formula	space group	system	theory	remark	result	experiment
tetragonal SrYPb4	I-4m2	-	r2SCAN	-	formation energy per atom -0.32 eV atom⁻¹	-
orthorhombic CsAgCdSe2	Cmme	-	HSE06	-	computed energy gap 2.56 eV	-
Ti2TaSi6	C222	-	HSE06	-	near-Fermi-level density of states (DOS, window half-width ≈ 0.2 eV) 0.228 states/eV per atom	-
tetragonal CaZr2Pd2	I4/mmm	-	PET-OMAD-S (machine-learned potential)	without LO-TO splitting	ω_max(Γ) 234 cm-1	-
WTi3	Cmmm	-	LDA	-	near-Fermi-level density of states (DOS, window half-width ≈ 0.2 eV) 1.802 states/eV per atom; Fermi velocity averaged over the Fermi surface 2.433 10⁵ m/s	-
tetragonal Be2Mg2OTe3	P-4m2	-	r2SCAN	without LO-TO splitting	ω_max(Γ) 542 cm-1	-
TiSn2S2Se4	C2/m	-	BEEF-vdW	-	atomic volume 26.9 Å^3/atom	-
tetragonal Ba3Lu2O6	I4/mmm	-	r2SCAN+D3(BJ)-ATM	without LO-TO splitting	ω_max(Γ) 583 cm-1	-
CsIrTe2	P63/mmc	-	HSE06	-	lowest optical-branch frequency at the BZ center (negative for an imaginary mode) 24.57 cm-1	-
tetragonal GeSi2	I41/amd	at p = 1.5 GPa	PBEsol	-	atomic volume 20.5 Å^3/atom	-
MgSnPSb	I212121	-	LDA	-	atomic volume 28.2 Å^3/atom	-
ZrAgZn2	Fm-3m	-	PBEsol	-	elastic constant C44 61.65 GPa; intraband plasma frequency ωp (isotropic average) 4.731 eV; orientationally averaged ρλ figure of merit 12.50 10⁻¹⁶ Ω m²; Poisson's ratio (Hill) 0.331; polycrystalline longitudinal sound velocity 4.620 km s⁻¹; transverse wave speed cT in a polycrystalline solid 2.321 km s⁻¹	-
rhombohedral Ba2BiNbO6	R-3	under biaxial strain of -2% in the (0001) plane	LDA	-	computed energy gap 1.96 eV	Ba2BiNbO6 (double perovskite, R-3): band gap = 2.8 eV (film, 300 K, UV-vis-NIR absorption)
monoclinic MgAgGaS3	Cm	-	PBEsol	-	atomic volume 21.5 Å^3/atom	-
tetragonal FePdCu2	P4mm	-	PBEsol	without LO-TO splitting	ω_max(Γ) 266 cm-1	-
tetragonal YScCu	P4/nmm	-	HSE06	-	computed energy gap 0.00 eV	-
triclinic Hf2Ti2Se5S3	P1	-	HSE06	-	computed energy gap 0.67 eV	-
TiRuCN	P-3m1	-	HSE06	-	near-Fermi-level density of states (DOS, window half-width ≈ 0.2 eV) 0.470 states/eV per atom	-
cubic V2MnFe	Fm-3m	-	r2SCAN	doubtful	near-Fermi-level density of states (DOS, window half-width ≈ 0.2 eV) 0.445 states/eV per atom; Fermi velocity averaged over the Fermi surface 4.540 10⁵ m/s; spin polarization P close to the Fermi level 40.52 %; largest local spin magnetic moment μ_spin 2.921 μ_B	-
BaInGa3	I-4m2	+3% biaxial strain in the (001) plane	r2SCAN	-	near-Fermi-level density of states (DOS, window half-width ≈ 0.2 eV) 0.280 states/eV per atom; energy difference ΔE with respect to the unstrained lattice 10.11 meV/atom; mean in-plane stress (negative in compression) 2.098 GPa	-
monoclinic Mo2GeSi3	C2	constrained to the Ti2GeSi3 lattice	r2SCAN	-	avg. NN distance rNN 2.551 Å; Mo-site bond length averaged over the 10 nearest neighbours 2.698 Å	-
monoclinic Hg2SnTe2Se2	P2	at p = 6 GPa	HSE06	-	atomic volume 28.3 Å^3/atom	-
hexagonal Os2N	P63/mmc	-	HSEsol	-	lowest optical-branch frequency at the BZ center (negative for an imaginary mode) 36.47 cm-1	-
monoclinic Sc6As3TeSe2	C2/m	-	mBEEF	-	atomic volume 21.5 Å^3/atom	-
SrMgAgAl2	Imm2	-	TPSS	-	atomic volume 23.3 Å^3/atom	-
rhombohedral VS2	R-3m	under biaxial strain of -0.8% in the (0001) plane	TM	-	net spin moment 0.17 μB per atom	-
cubic Pd3Al	Pm-3m	constrained to the Pd3In lattice	r2SCAN	-	lowest optical-branch frequency at the BZ center (negative for an imaginary mode) 90.80 cm-1	-
tetrataenite (NiFe)	-	under biaxial strain of +0.5% in the (110) plane	PBEsol	-	atomic volume 10.8 Å^3/atom	unstrained NiFe (P4/mmm): volume = 11.49 Å³/atom (diffraction)
orthorhombic ZrHfNiSi3	Amm2	-	r2SCAN	-	formation energy per atom -0.49 eV atom⁻¹	-
monoclinic PbSn2ZnTe4	C2/m	-	PET-MAD-S 1.6 (machine-learned potential)	-	formation energy per atom -0.31 eV atom⁻¹	-
orthorhombic Ge5Si	Imm2	-	PBEsol	-	computed energy gap 0.30 eV	-
SnPbSi	P3m1	-	HSE06	without LO-TO splitting	ω_max(Γ) 436 cm-1	-